Computed values

Crystal, Symmetry, System, Functional, Remark, Mean atomic volume [Å^3/atom], measured
fluorite neptunium dioxide, -, -, DFT-HSE06, -, 13.2, volume = 13.37 Å³/atom (diffraction)
Sr2LaWO6, C2/m, biaxially strained by -0.5% in the (001) plane, DFT-PBEsol, -, 14.7, -
CuCo3Al2, P4/mmm, -, DFT (LDA), -, 10.8, -
Cr2CdC, Cm, parallel spins, DFT-r2SCAN, doubtful, 12.9, -
CoV3P4, Pm, -, DFT-HSE06, -, 12.5, -
Pd4Ag2Hg, Immm, -, DFT-PBEsol, -, 15.8, -
TiAlRu, Pmma, -, DFT-PBEsol, -, 14.8, -
Hf2TiPd4As4, Pm, -, DFT-r2SCAN, -, 17.4, -
NpBi, Fm-3m, -, MS-PBEl, -, 31.7, -
LuOI (lutetium oxyiodide), P4/nmm, -, LDA+U, -, 21.3, "volume = 22.80 Å³/atom (293 K, diffraction)"
K2N2F, C2/m, -, AM05, -, 18.4, -
SnTiSe4, P-42c, -, SevenNet-l3i5 (machine-learned potential), -, 32.0, -